{"compound": "BaCa2MgSi2O8", "space_group": "P-3", "method": "DFT-HSE06", "E_form [eV atom⁻¹]": -3.10}
{"compound": "(010)-oriented monoclinic Hg₃TeS₂ surface", "space_group": "Cc, No. 9", "method": "r2SCAN+rVV10", "ionisation energy [eV]": 5.42}
{"compound": "hexagonal Li₃₂Ta₃₁NbO₆₄", "space_group": "P6̄m2, No. 187", "method": "DFT-HSE06", "theoretical electronic band gap [eV]": 2.67}
{"compound": "RbBiGeS4", "space_group": "P21/c", "method": "DFT-r2SCAN", "volume [Å3/atom]": 28.3, "experiment": "volume = 27.41 Å³/atom (153 K, diffraction)"}